Computed values

As measured, CuMn2O4 (Fd-3m) has a volume of 10.25 Å³/atom (diffraction).
Q: What does r²SCAN+U give for copper manganite (CuMn₂O₄) (P4₁22)?
A: The volume is 10.5 Å³/atom.

Task: estimate the DFT-r2SCAN result for B-Ta2O5 (C2/c) (remark: no self-trapped carrier was found).
Answer: self-trapping energy of the electron polaron 0.00 eV and self-trapping energy of a metal- or metalloid-centered electron polaron 0.00 eV